Computed values

Au2BrCl [No. 119] | PBE+D3(BJ) | calculated band gap: 1.60 eV
LiMoC2 [No. 166], (11-20) facet, 9.2 Å film | r2SCAN+rVV10 | calculated band gap: 0.00 eV
aluminium nitride, nanosheet | PBE | calculated band gap: 2.90 eV
Cs4Cd3PbBr12 [Im-3m] | HSE06@PBE | calculated band gap: 2.66 eV
MgCd3O4 [Pm-3m] | r2SCAN+D4 | calculated band gap: 0.46 eV
Ti2CTe2 [No. 139] | rVV10 | calculated band gap: 0.00 eV
PbSi5C6 [No. 8] | r2SCAN | calculated band gap: 1.19 eV
alpha-germanium(II) sulfide, nanosheet, 3 layers | LDA | calculated band gap: 1.28 eV; vs experimental value: GeS (Pnma): band gap = 1.6 eV (nanostructure, 60 layers, absorption edge)